DFT results

| compound | symmetry | system | expt. | method | remark | heat of formation [eV/atom] |
|---|---|---|---|---|---|---|
| triclinic SnGeSi<sub>2</sub>O<sub>8</sub> | P1 | - | - | DFT (PBE) | - | -2.1 |
| KLaTi2O6 | I-42m | - | - | SevenNet-0 (machine-learned potential) | - | -3.1 |
| ferroelectric LiNbO<sub>3</sub> | - | - | formation enthalpy = -2.774 eV/atom | MACE-MPA-0 (machine-learned potential) | - | -2.6 |
| YSc2N3 | I4/mmm | - | - | AM05 | - | -2.1 |
| monoclinic Al<sub>3</sub>GaO<sub>6</sub> | Cm | - | - | DFT (LDA) | - | -3.0 |
| cubic Mg<sub>4</sub>CuAu<sub>3</sub>Sn<sub>4</sub> | P-43m | - | - | PET-MAD-S 1.6 (machine-learned potential) | - | -0.4 |
| orthorhombic HfSnS<sub>4</sub> | Imma | - | - | DFT (PBEsol) | - | -1.0 |
| HfTiO4 | C2/m | - | HfTiO4 (orthorhombic alpha-PbO2 type, disordered, Pbcn): formation enthalpy = -2034 kJ/mol (powder, 298 K, oxide-melt solution calorimetry with tabulated oxide enthalpies) | WC | doubtful: it includes the strain energy of another functional's geometry | -3.4 |
| Sn<sub>4</sub>Te<sub>3</sub>S<sub>3</sub>Se<sub>2</sub> | - | ultrathin sheet | - | r²SCAN+D3(BJ) | - | -0.3 |
| MoWTa2P4 | Cm, no. 8 | - | - | DFT (PBE) | doubtful: it includes the strain energy of another functional's geometry | -0.7 |
| 2H-CuInO<sub>2</sub> | P6<sub>3</sub>/mmc | - | - | r²SCAN+rVV10 | - | -1.4 |
| monoclinic TaNbP<sub>2</sub> | Pc | - | - | SCAN | doubtful: it includes the strain energy of another functional's geometry | -1.0 |